ordered Sc₂Se₁.₅Te₁.₅ (P2/m)
functional: DFT-LDA
calculated energy band gap: 0.31 eV

VAuZn₂ intermetallic (P4/mmm)
functional: GGA-PBEsol
lattice parameter a: 2.734 Å
unit cell dimension c: 7.652 Å
ρ_calc: 10.99 g cm⁻³
mean NN distance: 2.686 Å
smallest interatomic separation: 2.670 Å

PtNi₂ intermetallic, (001) slab, about 12 Å thick ({110} on the underlying cubic axes)
functional: GGA-PBEsol
lattice parameter a: 2.632 Å
unit-cell parameter b: 3.562 Å
mean NN distance: 2.501 Å
thickness excluding van der Waals radii: 10.05 Å

zinc aluminate spinel, neutral Zn-site vacancy (VZn), 28-atom cell
functional: HSE
calculated widest band gap in the vicinity of the Fermi level: 4.177 eV
calculated HOMO-LUMO energy gap ΔEHL: 0.918 eV
total spin magnetic moment of the cell: 2 μB
largest local magnetic moment (spin contribution): 0.419 μB

bismuth antimonide BiSb₃ (R3m), (11-20) face, 4.4 Å film
functional: PET-MAD-S 1.6 (machine-learned potential)
E_surf: 0.29 J/m²

In4Se3S (P3m1), neutral Se-on-S antisite, 32-atom cell
functional: PBE+D3(BJ)
mean outward relaxation of the nearest neighbours around the defect: 0.038 Å
largest host-atom relaxation distance: 0.041 Å

L11 PtCu(10-10) surface (R-3m), 6.3 Å film
functional: DFT-LDA
DOS near EF (about ±0.2 eV): 0.813 states/eV per atom

tin silicide SnSi₂ (Cm)
functional: GGA-PBEsol
θD from elastic constants: 375.7 K

Bi₃SbTe₆ (R3m), Ge at the Bi position (GeBi) (site 2 of 3), 1 in 12
functional: rev-vdW-DF2
remark: doubtful: it includes the strain energy of another functional's geometry
ΔE_sub: 0.60 eV

ordered GeS₀.₂Te₀.₈(010) surface (Cm), 6.1 Å film
functional: GGA-PBEsol
calculated energy band gap: 0.45 eV

WMo (Cmmm)
functional: PW91
DOS near EF (about ±0.2 eV): 0.542 states/eV per atom
average vF: 7.772 10⁵ m/s

platinum nickel germanide PtNiGe₂ (Pmn2₁), (100) face, 5.4 Å film
functional: r²SCAN
E_surf: 1.38 J/m²

ordered InP₀.₅As₀.₅(11-20) surface (P3m1), 8.6 Å film
functional: HSE03
calculated energy band gap: 1.69 eV

Al₄SiO₈ (C2/m)
functional: GGA-PBEsol
calculated energy band gap: 4.49 eV
lab value: Al4SiO8 (mullite, Pbam): band gap 7.7 eV (single crystal, electron energy loss)

Ruddlesden–Popper Sr₃V₂O₇, N at the O position (N_O) (site 3 of 3), 7.14% N
functional: r²SCAN
remark: doubtful: the average over energy may be far from the value at the Fermi level itself, and can even change the other way
DOS near EF (about ±0.4 eV): 0.271 states/eV per atom

H-LaBO3 (P21/m), (010) surface, 10.3 Å film
functional: MACE-MPA-0 (machine-learned potential)
E_surf: 1.10 J/m²

body-centered cubic lithium(110) surface, 12.1 Å film
functional: GGA-PBEsol
mean NN distance: 2.914 Å
z_max − z_min of the slab's atomic positions: 9.550 Å
smallest interatomic separation: 2.898 Å

bismuth sulfide (Bi₂S₃), P at the S position (PS) (3-fold site) in a sheet, 16.7% P
functional: PBE+D3(BJ)
calculated widest band gap in the vicinity of the Fermi level: 0.855 eV
calculated HOMO-LUMO energy gap ΔEHL: 0.000 eV

SnSSe(110) surface (Imma), 8.0 Å film
functional: GGA-PBEsol
ionization potential (IP): 5.81 eV

aluminum antimonide (AlSb) (P3m1), neutral Al-site vacancy (VAl), under +0.8% of biaxial strain in the (0001) plane, 36-atom cell
functional: HSE
total spin magnetic moment of the cell: 3 μB
largest local magnetic moment (spin contribution): 0.253 μB

Y₂GeSiO₇ (Cm)
functional: MACE-MPA-0+D3(BJ) (machine-learned potential)
V/N: 13.7 Å^3/atom

cubic gallium phosphide, neutral P-site vacancy (VP), 32-atom cell
functional: PBEsol+D3(BJ)
remark: doubtful
total spin magnetic moment of the cell: 0.306 μB
largest local magnetic moment (spin contribution): 0.018 μB

HfTiGeSi₃(100) surface (C2), 8.6 Å film
functional: MACE-MPA-0 (machine-learned potential)
E_surf: 1.54 J/m²

hafnium silicate (HfSiO₄) (I4₁md)
functional: MACE-MPA-0 (machine-learned potential)
V/N: 10.3 Å^3/atom
lab value: HfSiO4 (I41/amd): volume 10.73 Å³/atom (diffraction)

Mg3ZnSO3 (Amm2)
functional: GGA-PBEsol
highest Γ-point phonon frequency of the simulation cell: 470.2 cm⁻¹

Pb4SO3, sheet
functional: GGA-PBE
remark: doubtful: the cell and its end members may not have kept one structure
mixing enthalpy ΔH_mix with respect to PbO and PbS in the same 2D structure: 119.2 meV/atom

calcium manganese fluoride CaMnF₄ (I4/mcm), Ba at the Ca position (BaCa), 1 in 4
functional: GGA-PBE
lattice parameter a: 5.652 Å
unit cell dimension c: 10.91 Å
average bond length at the dopant site (8 nearest neighbors): 2.658 Å
volume change per atom: 8.109 %

YIn₃ intermetallic, (111) slab, about 10 Å thick, with Mg for the outermost In
functional: r2SCAN+rVV10
work function: 3.66 eV

zincblende indium arsenide (F-43m)
functional: PBE+D3(BJ)
K0: 54 GPa
lab value: bulk modulus 58 GPa

ordered Ga₀.₂Al₀.₈N (R3m), O at the N position (ON) (site 2 of 5), 20% O
functional: GGA-PBE
remark: doubtful
total spin magnetic moment of the cell: 0.218 μB
largest local magnetic moment (spin contribution): 0.021 μB

Al₃AsSb₂ (Imm2)
functional: r²SCAN
lattice parameter a: 4.254 Å
unit-cell parameter b: 12.76 Å
unit cell dimension c: 6.007 Å
ρ_calc: 4.069 g cm⁻³
mean NN distance: 2.538 Å
smallest interatomic separation: 2.469 Å

rhombohedral bismuth triiodide (R-3)
functional: HSE
calculated energy band gap: 3.00 eV
lab value: band gap 1.7 eV